r2SCAN+D4 predicts that CClF3 (space group Cmc21) has a computed least direct gap of 7.24 eV. r2SCAN+U gives VSbO5 (space group C2/c) a computed least direct gap of 2.40 eV. In experiments on GaAgO2 (R-3m), the band gap is 2.5 eV (3-layer polytype, powder, diffuse reflectance). In experiments on GaAgO2 (β, cristobalite structure, Pna21), the band gap is 2.18 eV. HSE06 hybrid DFT gives 3R-GaAgO2 a computed least direct gap of 3.42 eV and a computed band gap with spin-orbit coupling of 2.01 eV. HSE06 hybrid DFT gives Zr2ON2 (space group C2/m) a computed least direct gap of 3.16 eV. Experimentally, Si3N4 (c (cubic), Fd-3m) has a band gap of 4.8 eV. HSE06 hybrid DFT gives β-Si3N4 (space group P63/m) a computed least direct gap of 6.01 eV. When Ga2O3 (C2/m) is measured, the smallest direct gap is 4.76 eV (β, monoclinic) and the density is 5.88 g/cm³ (β, X-ray density). HSE06 hybrid DFT predicts that monoclinic Ga2O3 has a computed least direct gap of 4.17 eV, a density of 5.91 g/cm³ and an energy above competing phases of -315 meV/atom. HSE06 hybrid DFT predicts that Al2Zn2S5 (space group P21) has a computed least direct gap of 4.31 eV. HSE06 hybrid DFT predicts that BaSiP2O8 (space group C2/m) has a computed least direct gap of 7.47 eV. HSE06 hybrid DFT gives Cs3Ag3As2 (space group R-3m) a computed least direct gap of 2.10 eV. HSE06 hybrid DFT gives BeY2CaO5 (space group Pna21) a computed least direct gap of 5.76 eV. Experiment gives Ir2Sr3O7 (I4/mmm) a smallest direct gap of 0.3 eV (single crystal, 10 K, optical conductivity from ab-plane reflectivity). HSE06 hybrid DFT gives Ir2Sr3O7 (space group P2/c) a computed least direct gap of 1.34 eV. HSE06 hybrid DFT predicts that Ti2O(PO4)2·2H2O (space group P-1) has a computed least direct gap of 4.57 eV. Measurements on CdTe (P63mc) find a density of 5.9 g/cm³ (wurtzite, 300 K). Measurements on CdTe (P63mc) find a band gap of 1.47 eV (film, UV-Vis absorption). HSE06+D3 predicts that wurtzite CdTe (space group P63mc) has a computed least direct gap of 1.72 eV, a computed band gap with spin-orbit coupling of 1.42 eV, a density of 5.95 g/cm³ and an energy above competing phases of 5 meV/atom. HSE06 hybrid DFT gives CsNa3P4O12·4H2O (space group Imm2) a computed least direct gap of 7.29 eV. HSE06 hybrid DFT predicts that GeI3 (space group R-3) has a computed least direct gap of 2.78 eV. HSE06 hybrid DFT gives Ti2Sr2BaO7 (space group I4/mmm) a computed least direct gap of 3.55 eV.